- calcium cyanamide (space group R-3m, no. 166), +4.5% uniaxial strain along [0001]: PET-OMat-S (machine-learned potential) atomic volume 15.1 Å3/atom [measured: unstrained CaCN2 (R-3m): volume = 14.54 Å³/atom (diffraction)]
- B2 RhAl (space group Pm-3m), at 4.5 GPa: r²SCAN atomic volume 12.9 Å3/atom
- rock-salt sodium fluoride: GGA-PBEsol atomic volume 12.4 Å3/atom [measured: volume = 12.49 Å³/atom (341 K, diffraction)]
- Pt (space group Fm-3m): GGA-PBEsol atomic volume 15.0 Å3/atom [measured: volume = 15.09 Å³/atom (diffraction)]
- barium-I: r²SCAN atomic volume 65.3 Å3/atom [measured: volume = 62.50 Å³/atom (5 K, diffraction)]
- AlB2N3 (space group I-4m2): MS2 atomic volume 7.2 Å3/atom
- K3AgCl4 (space group Pm-3m, no. 221): GGA-PBE atomic volume 29.2 Å3/atom
- GaAlSb2 (space group R-3m, no. 166): PET-OMAD-S (machine-learned potential) atomic volume 23.2 Å3/atom
- titanium phosphide (space group P63/mmc, no. 194): r²SCAN atomic volume 15.5 Å3/atom
- zinc-blende aluminum phosphide: GFN1-xTB (tight binding) atomic volume 21.5 Å3/atom
- rock-salt lithium iodide: LDA atomic volume 24.4 Å3/atom [measured: volume = 27.00 Å³/atom (diffraction)]
- stishovite (silica), +2% uniaxial strain along [100]: PET-OMAD-S (machine-learned potential) atomic volume 7.9 Å3/atom [measured: unstrained SiO2 (P42/mnm): volume = 7.75 Å³/atom (diffraction)]
- delafossite CuGaO2 (space group R-3m), at 15 GPa: LDA atomic volume 10.0 Å3/atom [measured: CuGaO2 (R-3m) at ambient pressure: volume = 11.32 Å³/atom (diffraction)]
- zinc-blende gallium phosphide (space group F-43m, no. 216), at 2 GPa: GFN1-xTB (tight binding) atomic volume 21.9 Å3/atom [measured: GaP (F-43m) at ambient pressure: volume = 20.24 Å³/atom (diffraction)]
- hcp Y (space group P63/mmc), at 3 GPa: MACE-MPA-0 (machine-learned potential) atomic volume 30.5 Å3/atom [measured: Y (P63/mmc) at ambient pressure: volume = 33.01 Å³/atom (diffraction)]
- B2 NiAl (space group Pm-3m): GGA-PBE atomic volume 12.1 Å3/atom [measured: volume = 11.96 Å³/atom (diffraction)]